GaAlSb2 (P3m1) by GGA-PBEsol -> atomic volume 28.9 Å^3/atom
Ga5Sb2P2As (Pm) by PET-MAD-S 1.6 (machine-learned potential) -> atomic volume 24.0 Å^3/atom
TaAl (P4/mmm) by GGA-PBE -> atomic volume 16.8 Å^3/atom
Ga3Te2Se (C2/m) by PET-OMAD-S+D3(BJ) (machine-learned potential) -> atomic volume 26.2 Å^3/atom
AgHgLi6 (P4/mmm) by GGA-PBE -> atomic volume 17.1 Å^3/atom
MgAg2SiTe4 (C2) by MACE-MPA-0 (machine-learned potential) -> atomic volume 32.3 Å^3/atom
VS2 (P42/mnm) by SevenNet-l3i5 (machine-learned potential) -> atomic volume 17.2 Å^3/atom
SrZrAl2Ge2 (Imm2) by GGA-PBE -> atomic volume 21.4 Å^3/atom
ZrVC2 (R-3m) by MACE-MPA-0 (machine-learned potential) -> atomic volume 11.0 Å^3/atom
MgCdSSe (Pmm2) by GGA-PBEsol -> atomic volume 25.3 Å^3/atom
ZrVP (Pnma) by GGA-PBEsol -> atomic volume 14.9 Å^3/atom [experimental value: volume 15.39 Å³/atom (diffraction)]
Cu2InGaO4 (P-3m1) by GGA-PBE -> atomic volume 12.9 Å^3/atom
FePtNi6 (Fm-3m) by PET-OMat-S (machine-learned potential) -> atomic volume 11.6 Å^3/atom
MgZn4O5 (I-4) by GGA-PBE -> atomic volume 12.5 Å^3/atom
Li2TaVO6 (R3) by PBE+U -> atomic volume 10.3 Å^3/atom
TlSbPBr (R3m) by PET-OMat-S (machine-learned potential) -> atomic volume 29.9 Å^3/atom